Computed values

MACE-MPA-0 (machine-learned potential) predicts that orthorhombic Al4AgNiCo2 [Pmm2, orthorhombic] has an atomic volume of 12.8 Å³ per atom.
PET-OMat-S (machine-learned potential) predicts that MnNiGe4 [P4/mmm] has an atomic volume of 15.3 Å³ per atom.
hybrid DFT (HSE06) predicts that trigonal Au2Li7 [P-31m, trigonal] has an atomic volume of 17.0 Å³ per atom.
HSE06+D3 gives monoclinic CaSr2Br6 [C2/m, monoclinic] an atomic volume of 34.6 Å³ per atom.
PET-MAD-S 1.6 (machine-learned potential) predicts that tetragonal Zn5Pd4Ir [P4/mmm, tetragonal] has an atomic volume of 13.8 Å³ per atom.
HSE06+D3 predicts that orthorhombic C10H4F2O2S [Pnma, orthorhombic] (external pressure of 6 GPa) has an atomic volume of 9.1 Å³ per atom. As measured, C10H4F2O2S (Pnma) at ambient pressure has a volume of 11.22 Å³/atom (120 K, diffraction).
DFT-PBEsol predicts that orthorhombic LiGeNO [Pmmn, orthorhombic] has an atomic volume of 8.7 Å³ per atom.
SCAN predicts that orthorhombic TlK2PO4 [Imm2, orthorhombic] has an atomic volume of 17.0 Å³ per atom.
MACE-MPA-0+D3(BJ) (machine-learned potential) predicts that rhombohedral Ge2S3H2 [R-3, rhombohedral] (external pressure of 1.5 GPa) has an atomic volume of 18.2 Å³ per atom.
PET-OMat-S+D3(BJ) (machine-learned potential) predicts that rhombohedral Ca4As2HBr [R-3m, rhombohedral] has an atomic volume of 24.1 Å³ per atom.
DFT (r2SCAN) gives In2SnS [Pmn21] an atomic volume of 31.1 Å³ per atom.
r2SCAN+D3(BJ) predicts that rhombohedral In2ScS4 [R-3m, rhombohedral] has an atomic volume of 24.0 Å³ per atom.
MACE-MPA-0 (machine-learned potential) predicts that MnNiS2O8 [P-3m1] has an atomic volume of 12.0 Å³ per atom.
HSE12 gives monoclinic ScO2 [C2/m, monoclinic] an atomic volume of 10.4 Å³ per atom.
hybrid DFT (HSE06) predicts that MgHgZn2TeSe3 [P1] has an atomic volume of 26.8 Å³ per atom.
DFT (r2SCAN) gives tetragonal Al5CuRh4 [P4/mmm, tetragonal] ((001) biaxial strain, ε = +1.2%) an atomic volume of 13.3 Å³ per atom.
DFT-PBEsol gives rhombohedral Al2In3N2As3 [R3m, rhombohedral] ((0001) biaxial strain, ε = +1.2%) an atomic volume of 20.9 Å³ per atom.
DFT-PBEsol predicts that wolframite WNiO4 ((010) biaxial strain, ε = +2%) has an atomic volume of 10.6 Å³ per atom. Experimentally, unstrained WNiO4 (P2/c) has a volume of 10.65 Å³/atom (diffraction).
rev-vdW-DF2 gives VReSe3Te [Pm] (-3% biaxial strain in the (001) plane) an atomic volume of 21.1 Å³ per atom.
MACE-MPA-0 (machine-learned potential) predicts that monoclinic NiSn2SrF8 [P2/m, monoclinic] has an atomic volume of 17.6 Å³ per atom.
DFT-PBEsol predicts that hexagonal PbInTi4N2 [P-6m2, hexagonal] has an atomic volume of 14.5 Å³ per atom.
DFT-PBEsol predicts that Sc3In2Ga2N7 [R3m] has an atomic volume of 11.1 Å³ per atom.
SevenNet-l3i5 (machine-learned potential) gives trigonal Ce2O2S [P-3m1, trigonal] an atomic volume of 18.4 Å³ per atom.
DFT-PBEsol predicts that hexagonal Co3V [P63/mmc, hexagonal] ((10-10) biaxial strain, ε = -2%) has an atomic volume of 10.1 Å³ per atom. As measured, unstrained Co3V (P6/mmm) has a volume of 11.21 Å³/atom (diffraction).
rev-vdW-DF2 gives ZrPt2S6 [C2/m] (-1% uniaxial strain along [010]) an atomic volume of 19.8 Å³ per atom.
DFT-PBEsol predicts that tetragonal Cd4SSe2Te [P-4m2, tetragonal] (-1% uniaxial deformation along [001]) has an atomic volume of 28.7 Å³ per atom.
MACE-MPA-0 (machine-learned potential) gives V2SnO6 [C2/c] an atomic volume of 11.9 Å³ per atom.
DFT-PBEsol gives monoclinic Sn3MoS6Se2 [C2/m, monoclinic] an atomic volume of 23.4 Å³ per atom.
DFT-PBEsol gives WMoIrCu [Pmm2] (at 5 GPa) an atomic volume of 13.8 Å³ per atom.
DFT (r2SCAN) gives Ca3SrNb2O9 [P-3m1] an atomic volume of 15.0 Å³ per atom.
BLYP predicts that ZrVCu2Pb4 [P4mm] has an atomic volume of 23.7 Å³ per atom.
DFT-PBEsol predicts that rhombohedral Zn3MgS2Se2 [R3m, rhombohedral] has an atomic volume of 21.6 Å³ per atom.